Simulation summary

PBEsol gives SiO2 (#1) (under biaxial strain of +2% in the (001) plane, other dimensions fixed) an electron effective mass of 0.58 electron masses. Experiment gives SiO2 (amorphous) an electron mass of 0.5 m_e (film, tunnelling effective mass, thermally grown thin oxide, Fowler-Nordheim tunnelling).

PBE gives AgGaSeTe (#69) (lattice parameters set to InGaSeTe values) (remark: doubtful) a density of states within about 0.2 eV of the Fermi level of 0.030 states/eV per atom.

PBEsol gives RhCu2Al6 (#12) (P = 5 GPa) a calculated band gap of 0.00 eV.

PBEsol predicts that MgSiCSe (#160) (lattice parameters set to MgGeCSe values) (remark: without LO-TO splitting) has a highest zone-center phonon of 969 cm⁻¹.

PBEsol+D3(BJ) predicts that Li6NCl3 (#87) has a formation energy of -1.45 eV per atom.

PBEsol gives WSnS3Se (#156) a density of states within about 0.2 eV of the Fermi level of 0.216 states/eV per atom.

PBEsol gives ordered W0.5Mo0.5O3 (#4) ([010] axis strained uniaxially by -1.5%) a lattice constant a of 3.914 Å, a lattice constant b of 7.371 Å, a lattice constant c of 7.563 Å, a density of 5.720 g/cm³, a mean distance to the nearest neighbour of 1.770 Å and a shortest distance from W to its first shell of neighbours of 1.763 Å.

PBE predicts that KSbO3 (R-3) (+2.25% shear strain between [0001] and [11-20]) has an energy relative to the unstrained cell of 0.540 meV/atom and a shear stress of 0.472 GPa.

B3LYP gives cubic perovskite BaTiO3 ([110] axis strained uniaxially by -2.4%) a calculated smallest direct gap of 3.334 eV. Measurements on unstrained BaTiO3 (Pm-3m) find a band gap of 3.41 eV (thermal gap from high-temperature equilibrium conductivity (above 600 C), conductivity minimum vs PO2).

PBE gives Nb4CoP (P4/mcc) a volume of 15.8 Å³ per atom. Measurements on it find a volume of 15.58 Å³/atom (diffraction).

PBE gives magnesioferrite (MgFe2O4) (remark: not the ground state) a magnetic moment of 1.36 μB per atom. Measurements on it find a saturation moment per atom of 0.157 μB (spinel, 0 K).

r²SCAN predicts that Fe3Si (#221) (remark: without LO-TO splitting) has a highest zone-center phonon of 356 cm⁻¹.

rigid-ion Morse (force field) predicts that ordered Ba0.5Ca0.5TiO3 (#99) (+1.5% isotropic strain within the (001) plane) (remark: doubtful) has a volume of 12.3 Å³ per atom.

PBEsol gives CsPbBr2I (#123) ([110] axis strained uniaxially by -0.8%) a mean transverse strain of 0.286 %.

PBEsol predicts that In2AlP2As (#44) ([010] axis strained uniaxially by -2%) has a hole mass (harmonic mean over directions) of 0.183 m_e, an energy relative to the unstrained cell of 2.966 meV/atom and a uniaxial stress, positive in tension of -1.937 GPa.

PET-OMat-S (machine-learned potential) gives NaCuVO4 (#63) a volume of 12.5 Å³ per atom.